tetragonal Bi₂Ca₂Sr₃O₂ (space group P4̄m2, No. 115)
functional: HSE12s
calculated minimum direct band gap: 1.152 eV

monoclinic Nb₂Ca₂O₇ (space group C2/m, No. 12)
functional: vdW-DF-cx
calculated minimum direct band gap: 4.075 eV

monoclinic ordered Cs₁.₅Rb₀.₅CuP (space group Pm, No. 6), -1.2% isotropic strain within the (100) plane
functional: PBEsol+D3(BJ)
calculated minimum direct band gap: 0.892 eV

CdZn4S2Te3 (space group R3m)
functional: HSE06 hybrid DFT
calculated minimum direct band gap: 1.333 eV

ZnHfN2 (space group P3m1), at 10 GPa
functional: HSE06 hybrid DFT
calculated minimum direct band gap: 4.147 eV

rhombohedral ordered In₀.₅Ga₀.₅N (space group R3m, No. 160), (0001) biaxial strain, ε∥ = +2%, ε⊥ = 0
functional: r2SCAN meta-GGA
calculated minimum direct band gap: 0.418 eV
lab value: In0.5Ga0.5N (alloy, wurtzite, P63mc): band gap 1.75 eV (film, 295 K, optical absorption)

trigonal TiSi₂C₃ (space group P3m1, No. 156), pressure: 10 GPa
functional: HSE06 hybrid DFT
calculated minimum direct band gap: 1.804 eV

tetragonal TiCu₄Se₄ (space group I4̄2m, No. 121)
functional: HISS+SOC
calculated minimum direct band gap: 2.671 eV
lab value: TiCu4Se4 (cubic, sulvanite-related 2x2x2 superstructure, F-43c): smallest direct gap 1.31 eV (powder, diffuse reflectance)

monoclinic AuNO₂F₆ (space group P2/m, No. 10), pressure: 1 GPa
functional: r²SCAN+D4
calculated minimum direct band gap: 2.412 eV

cubic LiKSeO₄ (space group F4̄3m, No. 216)
functional: r2SCAN meta-GGA
calculated minimum direct band gap: 4.640 eV

rhombohedral ordered W₀.₅Mo₀.₅O₃ (space group R3m, No. 160), pressure: 8 GPa
functional: DFT (PBEsol)
remark: doubtful: two programs disagree under PBEsol
calculated minimum direct band gap: 1.675 eV

monoclinic Y₂O₃
functional: revTPSS
calculated minimum direct band gap: 4.309 eV
lab value: Y2O3 (cubic, Ia-3): band gap 5.6 eV

orthorhombic RbCsSbF₅ (space group Amm2, No. 38)
functional: r2SCAN meta-GGA
calculated minimum direct band gap: 5.393 eV

rhombohedral KCl₃ (space group R3̄m, No. 166)
functional: DD-r²SCANH
calculated minimum direct band gap: 6.260 eV

NaYOsH6 (space group F-43m), at 4 GPa
functional: DFT (PBEsol)
calculated minimum direct band gap: 2.853 eV

LiZrRhSn (space group F-43m)
functional: evGW@r²SCAN
calculated minimum direct band gap: 2.259 eV

Zn3Se2Te (space group Imm2), +3% biaxial strain in the (001) plane, other dimensions held
functional: MN15-L
calculated minimum direct band gap: 1.582 eV

Sr6SnGeNF (space group F-43m), on the lattice of Sr6SnPbNF
functional: GW (G0W0 from r²SCAN)
calculated minimum direct band gap: 0.497 eV

tetragonal MgBaO₂ (space group P4/nmm, No. 129), pressure: 16 GPa
functional: HSE06 hybrid DFT
calculated minimum direct band gap: 4.487 eV

2H-WS2 (space group P63/mmc)
functional: MN12-SX
calculated minimum direct band gap: 2.384 eV
lab value: smallest direct gap 1.97 eV (roughly, as the A exciton's energy, at an unstated temperature, by spectroscopic ellipsometry, on exfoliated multilayer flakes)

orthorhombic Bi₂OSe₂ (space group Cmc2₁, No. 36)
functional: DFT-LDA
calculated minimum direct band gap: 0.968 eV

monoclinic Al₄Ga₂N₃As₃ (space group Cm, No. 8), +1.6% strain along [100], no Poisson relaxation
functional: HISS
remark: doubtful: this method may have relaxed the cell to another structure than the given one
calculated minimum direct band gap: 1.080 eV
strain energy per atom: -4.063 meV per atom
σ (uniaxial, tension positive): -4.472 GPa

rhombohedral TiLa₂MgO₆ (space group R3̄, No. 148)
functional: PBE0
calculated minimum direct band gap: 5.844 eV

orthorhombic ordered YSc₀.₅In₀.₅N₂ (space group Cmmm, No. 65)
functional: PBE0
calculated minimum direct band gap: 2.601 eV